Calculated properties

- AgAuIn4 (P4/mmm): r2SCAN meta-GGA volumetric mass density 8.877 g/cm³, nearest-neighbor distance averaged over all atoms 2.851 angstrom, a-axis lattice constant 4.659 angstrom, c 6.586 angstrom, mean Ag-site bond distance (CN = 8) 2.855 angstrom
- YTiSb (P4/nmm): r2SCAN meta-GGA volumetric mass density 6.143 g/cm³, nearest-neighbor distance averaged over all atoms 2.941 angstrom, a-axis lattice constant 4.195 angstrom, c 7.942 angstrom, mean Ti-site bond distance (CN = 8) 2.921 angstrom
- Zr₆GaSi (Pm3̄): DFT (PBEsol) volumetric mass density 6.782 g/cm³, nearest-neighbor distance averaged over all atoms 2.778 angstrom, a-axis lattice constant 5.406 angstrom, mean Zr-site bond distance (CN = 14) 3.141 angstrom
- AgAlSnTe₃S (P1): r2SCAN meta-GGA volumetric mass density 5.023 g/cm³, nearest-neighbor distance averaged over all atoms 2.499 angstrom, a-axis lattice constant 6.156 angstrom, lattice parameter b 6.289 angstrom, c 7.104 angstrom, average nearest-neighbor distance around Te (CN = 3) 2.740 angstrom
- PrNiSi (P4/nmm): DFT (PBEsol) volumetric mass density 7.072 g/cm³, nearest-neighbor distance averaged over all atoms 2.545 angstrom, a-axis lattice constant 4.016 angstrom, c 6.629 angstrom, mean Ni-site bond distance (CN = 4) 2.336 angstrom
- GaIn₆P₂As₅ (R3m): r2SCAN meta-GGA volumetric mass density 5.274 g/cm³, nearest-neighbor distance averaged over all atoms 2.562 angstrom, a-axis lattice constant 4.234 angstrom, c 72.71 angstrom, mean In-site bond distance (CN = 4) 2.609 angstrom
- Ga2Se2S (Cm): r2SCAN+D3(BJ) volumetric mass density 4.935 g/cm³, nearest-neighbor distance averaged over all atoms 2.377 angstrom, a-axis lattice constant 19.21 angstrom, lattice parameter b 3.753 angstrom, c 6.153 angstrom, cell angle beta (conventional cell) 91.36 deg
- Cu3BiSe4 (C2/m): DFT (PBEsol) volumetric mass density 7.530 g/cm³, nearest-neighbor distance averaged over all atoms 2.493 angstrom, a-axis lattice constant 10.32 angstrom, lattice parameter b 7.602 angstrom, c 4.031 angstrom, cell angle beta (conventional cell) 93.66 deg
- 1T-HfSe2 (P-3m1): r2SCAN+D3(BJ) volumetric mass density 7.383 g/cm³, nearest-neighbor distance averaged over all atoms 2.667 angstrom, a-axis lattice constant 3.752 angstrom, c 6.206 angstrom, average nearest-neighbor distance around Hf (CN = 6) 2.667 angstrom; vs observed: density = 7.46 g/cm³, a = 3.74, c = 6.14 Å (1T)
- H₂As₂ZrO₆ (P3̄m1): HSE06+D3 volumetric mass density 3.668 g/cm³, nearest-neighbor distance averaged over all atoms 1.643 angstrom, a-axis lattice constant 5.672 angstrom, c 5.510 angstrom, mean As-site bond distance (CN = 4) 1.628 angstrom
- Ga₃P₂N (P3m1): r2SCAN meta-GGA volumetric mass density 4.589 g/cm³, nearest-neighbor distance averaged over all atoms 2.156 angstrom, a-axis lattice constant 3.648 angstrom, c 8.951 angstrom, mean N-site bond distance (CN = 4) 2.119 angstrom
- Li2GaAlO4 (I-4): r2SCAN meta-GGA volumetric mass density 3.487 g/cm³, nearest-neighbor distance averaged over all atoms 1.831 angstrom, a-axis lattice constant 4.420 angstrom, c 8.513 angstrom, mean Li-site bond distance (CN = 4) 1.976 angstrom
- CrCu₃ (Pm3̄m): r2SCAN meta-GGA (remark: not the ground state) volumetric mass density 8.033 g/cm³, nearest-neighbor distance averaged over all atoms 2.608 angstrom, a-axis lattice constant 3.688 angstrom, mean Cu-site bond distance (CN = 12) 2.608 angstrom
- Y₃ZnGa₃Ge₂ (P6̄2m): r2SCAN meta-GGA volumetric mass density 6.339 g/cm³, nearest-neighbor distance averaged over all atoms 2.746 angstrom, a-axis lattice constant 7.101 angstrom, c 4.118 angstrom, mean Y-site bond distance (CN = 11) 3.109 angstrom
- NaCuS (F4̄3m): HSE06 hybrid DFT volumetric mass density 3.660 g/cm³, nearest-neighbor distance averaged over all atoms 2.595 angstrom, a-axis lattice constant 5.993 angstrom, mean Cu-site bond distance (CN = 4) 2.595 angstrom
- Ti₂AgNiAl₂ (P6̄m2): r2SCAN meta-GGA volumetric mass density 5.790 g/cm³, nearest-neighbor distance averaged over all atoms 2.552 angstrom, a-axis lattice constant 4.350 angstrom, c 5.534 angstrom, mean Ag-site bond distance (CN = 11) 2.770 angstrom
- AlB₄P₅ (R3m): r2SCAN meta-GGA volumetric mass density 2.821 g/cm³, nearest-neighbor distance averaged over all atoms 1.998 angstrom, a-axis lattice constant 3.318 angstrom, c 41.70 angstrom, d_avg (P site to first-shell neighbours) 2.038 angstrom
- BaAg₂GaGe (I4̄m2): DFT (PBEsol) volumetric mass density 7.176 g/cm³, nearest-neighbor distance averaged over all atoms 2.824 angstrom, a-axis lattice constant 4.601 angstrom, c 10.83 angstrom, mean Ag-site bond distance (CN = 5) 2.677 angstrom
- BaPdAsO6 (P312): r2SCAN meta-GGA volumetric mass density 5.324 g/cm³, nearest-neighbor distance averaged over all atoms 1.944 angstrom, a-axis lattice constant 5.058 angstrom, c 5.836 angstrom, mean As-site bond distance (CN = 6) 1.836 angstrom
- antimony(III) oxide (Sb₂O₃) (P1̄): rVV10 volumetric mass density 4.817 g/cm³, nearest-neighbor distance averaged over all atoms 2.006 angstrom, a-axis lattice constant 5.581 angstrom, lattice parameter b 7.751 angstrom, c 9.308 angstrom, mean O-site bond distance (CN = 2) 2.025 angstrom; vs observed: Sb2O3 (phase not stated): density = 5.75 g/cm³ (specific gravity of pigment)
- Zn₂Al₃GaO₈ (R3̄m): r2SCAN meta-GGA volumetric mass density 5.037 g/cm³, nearest-neighbor distance averaged over all atoms 1.925 angstrom, a-axis lattice constant 5.736 angstrom, c 14.21 angstrom, average nearest-neighbor distance around Ga (CN = 6) 1.976 angstrom, average nearest-neighbor distance around Al (CN = 6) 1.917 angstrom
- Ba₄Ga₄Al₃Si (I4̄2m): r2SCAN meta-GGA volumetric mass density 4.647 g/cm³, nearest-neighbor distance averaged over all atoms 2.924 angstrom, a-axis lattice constant 6.368 angstrom, c 16.52 angstrom, average nearest-neighbor distance around Al (CN = 4) 2.713 angstrom, average nearest-neighbor distance around Si (CN = 4) 2.703 angstrom
- Ag₂Pb₂Se₃ (C2/m): r2SCAN meta-GGA volumetric mass density 7.608 g/cm³, nearest-neighbor distance averaged over all atoms 2.750 angstrom, a-axis lattice constant 13.33 angstrom, lattice parameter b 4.469 angstrom, c 7.241 angstrom, cell angle beta (conventional cell) 118.7 deg
- CaMg2As2 (P-3m1): DFT (PBEsol) volumetric mass density 3.452 g/cm³, nearest-neighbor distance averaged over all atoms 2.722 angstrom, a-axis lattice constant 4.338 angstrom, c 7.039 angstrom, mean Mg-site bond distance (CN = 7) 2.868 angstrom; vs observed: density = 3.4 g/cm³ (Al2CaSi2 type, X-ray density), a = 4.34, c = 7.13 Å (diffraction)